The nickel interstitial in anatase TiO2 (I4_1/amd, tetragonal) was studied in r²SCAN, against HSE06's band edges, where its defect's deepest level, from the nearer band edge equals 1.74 eV.
Within r²SCAN+rVV10, barium titanium antimonide (Ba4TiSb4) (P-43n, cubic) is found to have a shear modulus of 16 GPa and a Young's modulus of 42 GPa.
HgBe7Si8As4P12 (P1, triclinic) (carriers: electrons) was studied in HSE06 with spin-orbit coupling where it matters, at 300 K, where its density-of-states mass of the electrons in HSE06 equals 0.55 mₑ.
Within GGA-PBEsol, intermetallic Y6Co2In (Immm, orthorhombic) is found to have a volume of 24.3 Å³ per atom.
lithium strontium nitride (Li4SrN2) (I4_1/amd, tetragonal) was studied in HSE06 hybrid DFT, where its computed band gap equals 1.83 eV.
Within the study of adsorption in BEEF-vdW (on RPBE's structures), a (100) slab of PdAsSe (P2_13, cubic) (slab: large) is found to have a spread of the adsorption energy of OOH over BEEF-vdW's ensemble of 0.27 eV.
Within band alignment (HSE06, as a correction to r²SCAN+rVV10), a (111) slab of cesium sodium rhodium fluoride (Cs2NaRhF6) (Fm-3m, cubic) (remark: about 1.7 eV less on a face of like energy) is found to have a margin for making hydrogen at pH 7 by HSE06 of 2.96 eV.
Within r²SCAN+rVV10, against HSE06's band edges, interstitial H in CaY2Te4 (P2/m) is found to have a defect's deepest level, from the nearer band edge of 0.49 eV, a defect's donor level, below the conduction-band bottom of 0.49 eV, a defect's acceptor level, above the valence-band top of 0.73 eV and a formation energy of interstitial H⁺ at the valence-band top of 0.90 eV.
As measured, Li2CdSnS4 (Pmn21) has a band gap of 3.26 eV (powder, diffuse reflectance) and a band gap of 3.26 eV (orthorhombic). Li2CdSnS4 (Pmn21) was studied in HSE06 hybrid DFT, where its computed least direct gap equals 3.10 eV and its computed band gap with spin-orbit coupling equals 3.08 eV.
In experiments on GdI3 (R-3), the density is 5.2 g/cm³ (single crystal, Ce-doped). Within r²SCAN+rVV10, gadolinium iodide (GdI3) (C2/m, monoclinic) is found to have a density of 5.15 g/cm³, an energy above competing phases of -180 meV/atom and a cohesive energy of 3.75 eV/atom.
Within HSE06 hybrid DFT, Cd2GeSiAs4 (I-4, tetragonal) is found to have a formation energy of -0.17 eV per atom.
Within r²SCAN+rVV10, a (211) slab of MgAg2GeS4 (I-4, tetragonal) is found to have a surface energy of 0.62 J/m².